Simulation summary

hexagonal HfAuIn [No. 187] was studied in PBEsol, where its volume equals 19.5 Å³/atom.
trigonal V₂SnO₆ [No. 162] was studied in r2SCAN, where its volume equals 10.4 Å³/atom.
monoclinic InGa₂AlAs₄ [No. 5] was studied in PET-OMat-S (machine-learned potential), where its volume equals 25.1 Å³/atom.
Mo2VS3Se3 [Cm] was studied in r²SCAN+D3(BJ), where its volume equals 18.9 Å³/atom.
Within PBEsol, tetragonal K₃CdH₅ [No. 140] is found to have a volume of 18.2 Å³/atom.
LiCu2AgZrSe4 [P-42m] was studied in PBEsol, where its volume equals 22.2 Å³/atom.
As measured, MgMoO4 (C2/m) has a volume of 13.23 Å³/atom (293 K, diffraction). Within r²SCAN+rVV10, wolframite-type MgMoO4 [P2/c] is found to have a volume of 10.8 Å³/atom.
monoclinic Bi₂SSe₂ [No. 12] was studied in HSE06+D3(BJ), where its volume equals 26.3 Å³/atom.
Within r2SCAN, hexagonal Na₃Ba₃PBi₂ [No. 189] is found to have a volume of 34.6 Å³/atom.
Within r²SCAN+rVV10, monoclinic GaGeSe [No. 12] is found to have a volume of 24.1 Å³/atom.
Within SevenNet-l3i5 (machine-learned potential), monoclinic YSc₂Te₄ [No. 12] is found to have a volume of 31.1 Å³/atom.
cubic HfFePtAl [No. 216] was studied in PBEsol, where its volume equals 14.9 Å³/atom.
As measured, RuB2 (Pmmn) has a volume of 8.97 Å³/atom (diffraction). orthorhombic ruthenium diboride was studied in r2SCAN, where its volume equals 9.0 Å³/atom.
Within WC, HfZrTi4N6 [Cm] is found to have a volume of 10.3 Å³/atom.
Within PET-OMat-S (machine-learned potential), SrCa3MgIn3 [R3m] is found to have a volume of 30.4 Å³/atom.
Within r2SCAN, Ti6Zn7 [R-3m] (remark: doubtful) is found to have a volume of 15.2 Å³/atom.
Within PBEsol, orthorhombic MgCd₂SSe₂ [No. 36] is found to have a volume of 26.2 Å³/atom.
wolframite-type FeMoO4 [P2/c] was studied in PBEsol, where its volume equals 10.5 Å³/atom.
Within SevenNet-0 (machine-learned potential), Zr6CO2 [P-31m] is found to have a volume of 16.6 Å³/atom.
rhombohedral SrMgPd₂ [No. 166] was studied in r2SCAN, where its volume equals 23.2 Å³/atom.
Within PBEsol, trigonal Au₃Ag₃In₂ [No. 156] is found to have a volume of 18.6 Å³/atom.
tetragonal Y₅PtTe₄ [No. 139] was studied in PBEsol, where its volume equals 27.2 Å³/atom.
Within PET-OMat-S (machine-learned potential), LaRh2B2N [I4/mmm] is found to have a volume of 12.7 Å³/atom.
Within PBEsol, NbCo5PtAl [Amm2] is found to have a volume of 12.0 Å³/atom.